Computed values

crystal & symmetry & system & method & remark & result & measured \\
\hline
rhombohedral ZrSn$_{3}$S$_{8}$ & R$\bar{3}$m, No. 166 & - & r²SCAN & - & E$_{f}$ -0.8 eV/atom & - \\
rhombohedral Mg$_{3}$Zn$_{2}$S$_{5}$ & R3m, No. 160 & - & r²SCAN & - & E$_{f}$ -1.4 eV/atom & - \\
SrCuTeF & P4/nmm & +1.2% uniaxial strain along [100] & GGA-PBEsol & - & atomic volume 20 Å^3/atom & - \\
In5P2Sb3 & I-4m2 & - & GGA-PBEsol & - & lowest optical phonon frequency at Γ (imaginary shown as negative) 32.23 cm^-1 & - \\
Ni6TaSb & Cmmm & - & PET-OMat-S (machine-learned potential) & - & E$_{f}$ -0.2 eV/atom & - \\
rhombohedral Al$_{7}$P$_{6}$Sb & R3m, No. 160 & - & SOGGA11 & - & D(E) averaged from about 0.4 eV below to about 0.4 eV above E$_{F}$ 0.063 states/eV per atom & - \\
monoclinic ThSe$_{2}$Cl$_{2}$ & C2/m, No. 12 & ε$_{biax}$ = -1.5% in the (001) plane & r2SCAN+D3(BJ) & - & calculated electronic band gap 1.4 eV & - \\
orthorhombic BaNi$_{2}$Si & Pmmn, No. 59 & - & HSE06 & - & E$_{f}$ -0.5 eV/atom & - \\
P2Te5 & Fdd2 & - & PET-OMat-S (machine-learned potential) & - & atomic volume 46 Å^3/atom & - \\
orthorhombic SrCaMgPSb & Cmc2$_{1}$, No. 36 & - & HSE06 & - & calculated electronic band gap 1.5 eV & - \\
RuScCa$_{2}$O$_{6}$ & Fm$\bar{3}$m & - & LDA & not the ground state & D(E) averaged from about 0.2 eV below to about 0.2 eV above E$_{F}$ 0.505 states/eV per atom; spin polarization near E$_{F}$ 5.10 %; highest spin magnetic moment among all atomic sites 0.717 μ_B & - \\
monoclinic Ca$_{6}$Se$_{3}$O$_{2}$ & C2/m, No. 12 & - & MACE-MPA-0 (machine-learned potential) & without LO-TO splitting & top zone-centre optical mode 251 cm^-1 & - \\
tetragonal zinc monoselenide (ZnSe) & P4$_{2}$/mnm, No. 136 & - & SevenNet-0 (machine-learned potential) & - & highest zone-center phonon frequency of the computed cell 209.4 cm^-1 & - \\
orthorhombic HgZn$_{2}$S$_{3}$ & Imm2, No. 44 & - & GGA-PBEsol & - & atomic volume 21 Å^3/atom & - \\
tetragonal yttrium vanadate (YVO$_{4}$) & I4$_{1}$/amd, No. 141 & - & GGA-PBEsol & - & static k value 12 & static permittivity = 11.03 (polycrystal, microwave TE01δ resonator) \\
rhombohedral CdZr$_{2}$N & R$\bar{3}$m, No. 166 & in the unit cell of MgZr$_{2}$N & r²SCAN & - & ⟨d$_{NN}$⟩ 2.510 Å; average Cd-site bond length (12 nearest neighbors) 3.255 Å & - \\
cubic aluminum orthoniobate (AlNbO$_{4}$) & F$\bar{4}$3m, No. 216 & under 8 GPa pressure & GGA-PBEsol & - & atomic volume 22 Å^3/atom & - \\
gamma-magnesium orthogermanate & - & -1.5% uniaxial deformation along [001] & GW (G₀W₀@HSE06) & - & calculated electronic band gap 6.7 eV & Mg2GeO4 (spinel, Fd-3m): optical gap = 5.1 eV (film, spectroscopic ellipsometry) \\
cubic Ba$_{2}$RuAlO$_{6}$ & Fm$\bar{3}$m, No. 225 & shear strain of +3% between the [110] and [001] directions & v2-sregTM & not the ground state & magnetization M 0.3 μ_B/atom & - \\
monoclinic W$_{2}$Ti$_{2}$Si$_{3}$Ge & Pm, No. 6 & - & PET-OMAD-S (machine-learned potential) & - & E$_{f}$ -0.3 eV/atom & - \\
tetragonal Rh$_{5}$Co & P4/mmm, No. 123 & - & r²SCAN & doubtful & D(E) averaged from about 0.4 eV below to about 0.4 eV above E$_{F}$ 1.257 states/eV per atom & - \\
cubic CsLuRuH$_{6}$ & F$\bar{4}$3m, No. 216 & - & r2SCAN+D3(BJ)-ATM & - & electron effective mass m* 1.34 m0 & - \\
tetragonal NiRh$_{3}$Zr$_{8}$ & P422, No. 89 & - & SevenNet-l3i5 (machine-learned potential) & - & E$_{f}$ -0.5 eV/atom & - \\
hexagonal NbAuAl & P$\bar{6}$m2, No. 187 & - & r2SCAN+rVV10 & - & E$_{f}$ -0.3 eV/atom & - \\